{"formula": "Ge3 Si6 Sn1", "sg": "Imm2", "xc": "MACE-MPA-0 (machine-learned potential)", "arithmetic mean of the Voigt and Reuss shear moduli [GPa]": 34.10, "polycrystalline Young's modulus (Hill) [GPa]": 88.29, "Voigt-Reuss-Hill Poisson ratio ν_VRH": 0.295, "calculated Vickers hardness (empirical relation) [GPa]": 5.149, "polycrystalline longitudinal sound velocity [km s⁻¹]": 5.601, "polycrystalline transverse sound velocity [km s⁻¹]": 3.022}
{"formula": "Hf1 O6 Sn1 Zn2", "sg": "R3", "xc": "SevenNet-l3i5 (machine-learned potential)", "arithmetic mean of the Voigt and Reuss shear moduli [GPa]": 69.78, "polycrystalline Young's modulus (Hill) [GPa]": 183.3, "c11 [GPa]": 282.6, "c12 [GPa]": 133.5, "c13 [GPa]": 108.7, "c33 [GPa]": 222.0}
{"formula": "Ag2 Co2 Ni1", "sg": "I4mm", "xc": "EAM (force field)", "arithmetic mean of the Voigt and Reuss shear moduli [GPa]": 36.18, "polycrystalline Young's modulus (Hill) [GPa]": 98.96, "c11 [GPa]": 178.6, "c12 [GPa]": 79.80, "c13 [GPa]": 118.8, "c33 [GPa]": 130.4}
{"formula": "α-cristobalite GeO2", "sg": "P41212", "xc": "rev-vdW-DF2", "arithmetic mean of the Voigt and Reuss shear moduli [GPa]": 24.35, "polycrystalline Young's modulus (Hill) [GPa]": 56.69, "c11 [GPa]": 65.53, "c12 [GPa]": 4.76, "c13 [GPa]": 17.53, "lab value": "GeO2 (amorphous): shear modulus = 18.7 GPa (glass, listed for glass transition range), Young's modulus = 43 GPa"}
{"formula": "Au1 C4 Cs2 Cu1", "sg": "P4/mmm", "xc": "r²SCAN", "arithmetic mean of the Voigt and Reuss shear moduli [GPa]": 13.71, "polycrystalline Young's modulus (Hill) [GPa]": 35.79, "c11 [GPa]": 23.95, "c12 [GPa]": 15.29, "c13 [GPa]": 0.29}
{"formula": "Co1 Fe1 Mn1 Ni1", "sg": "Pmmm", "xc": "PET-OMat-S (machine-learned potential)", "arithmetic mean of the Voigt and Reuss shear moduli [GPa]": 80.53, "polycrystalline Young's modulus (Hill) [GPa]": 195.5, "highest Γ-point phonon frequency of the simulation cell [cm^-1]": 286.2, "Voigt-Reuss-Hill Poisson ratio ν_VRH": 0.214, "polycrystalline longitudinal sound velocity [km s⁻¹]": 5.021, "polycrystalline transverse sound velocity [km s⁻¹]": 3.030, "lab value": "Co1 Fe1 Mn1 Ni1 (Fm-3m): shear modulus = 77 GPa (polycrystal), Poisson's ratio = 0.22 (polycrystal)"}
{"formula": "Ag1 Mg5", "sg": "I4/mcm", "xc": "PET-MAD-S 1.6 (machine-learned potential)", "arithmetic mean of the Voigt and Reuss shear moduli [GPa]": 8.90, "polycrystalline Young's modulus (Hill) [GPa]": 24.87, "c11 [GPa]": 47.53, "c12 [GPa]": 45.81, "c13 [GPa]": 26.13, "c33 [GPa]": 73.11}
{"formula": "C4H6Te4", "sg": "P2_1/c", "xc": "r2SCAN+D3(BJ)", "remark": "doubtful: the cells may differ in a second way, such as a distortion that only some of them made, so their differences needn't come from the stated change", "arithmetic mean of the Voigt and Reuss shear moduli [GPa]": 10.23, "polycrystalline Young's modulus (Hill) [GPa]": 26.11}
{"formula": "hexagonal TaB2", "case": "at the lattice parameters of MoB2", "xc": "PET-OMat-S (machine-learned potential)", "arithmetic mean of the Voigt and Reuss shear moduli [GPa]": 190.6, "polycrystalline Young's modulus (Hill) [GPa]": 474.0, "c11 [GPa]": 619.2, "c12 [GPa]": 93.82, "c13 [GPa]": 253.3, "c33 [GPa]": 355.7, "lab value": "unstrained TaB2 (P6/mmm): shear modulus = 228 GPa (powder), Young's modulus = 550 GPa"}
{"formula": "Al2SbBi", "sg": "P-4m2", "case": "on the lattice of Ga2SbBi", "xc": "LDA", "arithmetic mean of the Voigt and Reuss shear moduli [GPa]": 27.71, "polycrystalline Young's modulus (Hill) [GPa]": 71.06, "c11 [GPa]": 96.98, "c12 [GPa]": 24.49, "c13 [GPa]": 41.86}
{"formula": "YV2Al4", "sg": "I4/mmm", "xc": "MACE-MPA-0 (machine-learned potential)", "arithmetic mean of the Voigt and Reuss shear moduli [GPa]": 69.08, "polycrystalline Young's modulus (Hill) [GPa]": 169.5, "c11 [GPa]": 178.7, "c12 [GPa]": 87.97, "c13 [GPa]": 47.67, "c33 [GPa]": 208.1}
{"formula": "Ba1 F1 Lu1 Te2", "sg": "P4/mmm", "xc": "WC", "arithmetic mean of the Voigt and Reuss shear moduli [GPa]": 31.30, "polycrystalline Young's modulus (Hill) [GPa]": 78.69, "c11 [GPa]": 118.7, "c12 [GPa]": 26.66, "c13 [GPa]": 13.84}
{"formula": "TiW2CrN2", "sg": "P4mm", "xc": "MACE-MPA-0 (machine-learned potential)", "arithmetic mean of the Voigt and Reuss shear moduli [GPa]": 107.8, "polycrystalline Young's modulus (Hill) [GPa]": 286.7, "c11 [GPa]": 427.3, "c12 [GPa]": 266.1, "c13 [GPa]": 181.0, "c33 [GPa]": 429.9}
{"formula": "Ag3 Au4 Cd1 In1", "sg": "P-1", "case": "P-1-ordered, unlike-pair fraction 100%", "xc": "PET-OMat-S (machine-learned potential)", "arithmetic mean of the Voigt and Reuss shear moduli [GPa]": 18.68, "polycrystalline Young's modulus (Hill) [GPa]": 52.81, "highest Γ-point phonon frequency of the simulation cell [cm^-1]": 144.8, "total energy with respect to the Cm-ordered phase [meV/atom]": -1.165, "Voigt-Reuss-Hill Poisson ratio ν_VRH": 0.413, "polycrystalline longitudinal sound velocity [km s⁻¹]": 3.086}
{"formula": "Pb1 Se8 Sr1 W2", "sg": "I-4", "xc": "PET-MAD-S 1.6 (machine-learned potential)", "arithmetic mean of the Voigt and Reuss shear moduli [GPa]": 9.66, "polycrystalline Young's modulus (Hill) [GPa]": 26.44, "c11 [GPa]": 50.48, "c12 [GPa]": 34.48, "c13 [GPa]": 24.92, "c33 [GPa]": 38.65}
{"formula": "Co1 Ni1 Ta1", "sg": "Cmcm", "xc": "MACE-MPA-0 (machine-learned potential)", "arithmetic mean of the Voigt and Reuss shear moduli [GPa]": 88.90, "polycrystalline Young's modulus (Hill) [GPa]": 238.2, "Voigt-Reuss-Hill Poisson ratio ν_VRH": 0.340, "polycrystalline longitudinal sound velocity [km s⁻¹]": 5.393, "polycrystalline transverse sound velocity [km s⁻¹]": 2.656, "θD^el [K]": 376.5}